Simulation summary

[r²SCAN] NbNaS2 [P63/mmc] (remark: without LO-TO splitting): highest-frequency Γ mode without LO–TO splitting = 414 cm⁻¹
[r²SCAN+rVV10] Cs2S [P-3m1]: atomic volume = 44.0 A^3/atom; vs experiment: Cs2S (Pnma): volume 39.93 Å³/atom (diffraction)